* beryllium cadmium selenide BeCd$_6$Se$_7$ (R3, no. 146): DFT (PBEsol) electron effective mass 0.08 m₀
* C$_{14}$H$_{24}$N$_2$NiO$_{15}$P$_4$ (C2/c, no. 15), (001) in-plane biaxial strain of -2%: rVV10 V/N 9.3 Å3/atom; vs observed: unstrained C14H24N2NiO15P4 (C2/c): volume 9.56 Å³/atom (293 K, diffraction)
* vanadium tin platinum telluride VSnPtTe$_6$ (Cm, no. 8): r2SCAN meta-GGA density of states within about 0.2 eV of the Fermi energy 0.398 states/eV per atom, spin polarisation near the Fermi level 20.15 %, max. atomic spin moment m$_s$ 1.926 μB
* YCu$_2$As$_2$Te$_2$O$_4$ (I4/mmm, no. 139): r2SCAN+D3(BJ) formation energy -1.31 eV per atom
* Li2AlGaSSe3 (P1): DFT (PBEsol) m$_h$* (harmonic average over directions) 0.539 m₀
* hcp Ru: GW (G₀W₀@PBE) (remark: doubtful) ⟨v$_F$⟩ 6.767 10⁵ m/s
* CuCoCl$_3$Br (P1, no. 1): DFT (PBEsol) crystallographic density D$_x$ 3.420 g/cm³, mean nearest-neighbour distance 2.208 angstrom, a 5.427 angstrom, unit-cell edge length b 5.477 angstrom, cell parameter along the c axis 6.292 angstrom, Co-site bond length averaged over the 4 nearest neighbours 2.208 angstrom
* Ge2ZrSnO6 (P4/mmm): r2SCAN meta-GGA median energy of optical excitations 4.820 eV
* magnesium zinc phosphide Mg$_2$ZnP$_2$ (Ibam, no. 72): r2SCAN meta-GGA V/N 18.0 Å3/atom
* Mn2Ta2CSi2 (I4/mmm): PET-OMat-S (machine-learned potential) shear modulus (VRH average) 104.5 GPa, Young's modulus E in the Hill approximation 268.4 GPa, C$_{11}$ 354.2 GPa, C$_{12}$ 140.3 GPa, C$_{13}$ 109.6 GPa, C$_{33}$ 439.4 GPa
* Ta-Mo compound TaMo$_2$ (Fd-3m, no. 227): PBEsol+DMFT max. long-lived d moment (PM state) 0.084 μB, maximum instantaneous local moment of a d shell 1.749 μB, quasiparticle mass renormalisation 1.068
* C7H3F2Sb (P21/m): rVV10 (remark: without LO-TO splitting) ω$_{max}$(Γ) 3170 cm⁻¹
* cobalt iridium germanide CoIr$_3$Ge$_2$ (P-6m2, no. 187), at 8 GPa: PBEsol+DMFT max. long-lived d moment (PM state) 0.220 μB, maximum instantaneous local moment of a d shell 1.423 μB, quasiparticle mass renormalisation 1.202
* Pd-Al compound Pd$_5$Al (Cmmm, no. 65): PET-OMat-S (machine-learned potential) (remark: without LO-TO splitting) ω$_{max}$(Γ) 233 cm⁻¹
* Ti-Cu compound TiCu$_3$ (Fm-3m, no. 225): rSCAN computed band-gap energy 0.00 eV
* Mo-Cd compound MoCd$_6$ (Fm-3m, no. 225): PET-OMat-S (machine-learned potential) incompressibility 72 GPa
* NiTa2O6 (P-421m): DFT (PBEsol) (remark: doubtful) m$_h$* (harmonic average over directions) 6.075 m₀
* hafnium lead selenide Hf$_5$PbSe$_8$ (C2/m, no. 12), (100) in-plane biaxial strain of +2%: r2SCAN+rVV10 a 27.87 angstrom, unit-cell edge length b 3.685 angstrom, cell parameter along the c axis 6.479 angstrom, crystallographic density D$_x$ 8.670 g/cm³, mean nearest-neighbour distance 2.707 angstrom, shortest center-to-vertex distance in the Se coordination polyhedron 2.638 angstrom
* lanthanum tin oxide La$_4$Sn$_2$O (I4/mmm, no. 139): MACE-MPA-0 (machine-learned potential) (remark: without LO-TO splitting) ω$_{max}$(Γ) 283 cm⁻¹
* LaCrO₄ (lanthanum chromium oxide) (C2/c): MACE-MPA-0 (machine-learned potential) lowest optical phonon frequency at Γ (imaginary shown as negative) 84.22 cm⁻¹
* Sn$_3$Bi$_2$Se$_3$Te$_3$ (C2/m, no. 12): DFT (PBEsol) V/N 30.1 Å3/atom
* Pd-Au-Al compound PdAuAl$_2$ (P4/mmm, no. 123): DFT-LDA V/N 14.6 Å3/atom
* Hf2CoIn (P4/mmm): PET-OMat-S (machine-learned potential) C$_{44}$ 22.89 GPa, isotropic Poisson ratio (VRH) 0.383, longitudinal wave speed c$_L$ in a polycrystal 3.545 km s⁻¹, transverse elastic wave velocity in the polycrystal 1.546 km s⁻¹, θ$_D$ from the mean sound velocity 195.6 K
* barium lithium silicide BaLiSi (P6$_3$/mmc, no. 194): MACE-MPA-0 (machine-learned potential) incompressibility 31 GPa
* AsS (P-3m1, no. 164): evGW@r2SCAN (remark: doubtful) computed smallest valence-to-conduction band gap at the same k-point 0.450 eV
* ScRhPtSn (I-4m2), +4.5% biaxial strain in the (110) plane: LAK density of states within about 0.2 eV of the Fermi energy 0.424 states/eV per atom, ⟨v$_F$⟩ 2.851 10⁵ m/s
* magnesium indium hafnium oxide MgIn$_2$HfO$_6$ (R-3, no. 148), [1-100] axis strained uniaxially by -1.5%: DFT (PBEsol) electron effective mass 0.33 m₀
* BaMoPO₆ (No. 149): r2SCAN meta-GGA formation energy -2.46 eV per atom
* Re3Pt12Co (P4/mmm): PET-OMat-S (machine-learned potential) C$_{44}$ 110.2 GPa, isotropic Poisson ratio (VRH) 0.342, longitudinal wave speed c$_L$ in a polycrystal 4.239 km s⁻¹, transverse elastic wave velocity in the polycrystal 2.078 km s⁻¹, θ$_D$ from the mean sound velocity 280.1 K
* AgIn2Bi (R3m): DFT (PBEsol) density of states within about 0.2 eV of the Fermi energy 0.373 states/eV per atom, ⟨v$_F$⟩ 9.780 10⁵ m/s
* HP-clinoenstatite MgSiO$_3$: HSE06 hybrid DFT threshold energy for strong absorption (10 per micrometer) 8.096 eV, R(589 nm) 5.578 %, refractive index n (λ = 589 nm) 1.618, optical extinction coefficient at a wavelength of 589 nm 0.000, refractive index n (λ = 193 nm) 1.765, optical extinction coefficient at a wavelength of 193 nm 0.000; vs observed: MgSiO3 (phase not stated): refractive index 1.65 (at 589 nm)
* Mn-Fe-Pt-Co compound MnFe$_5$PtCo (Amm2, no. 38), at 7.5 GPa: PET-OMat-S (machine-learned potential) V/N 11.4 Å3/atom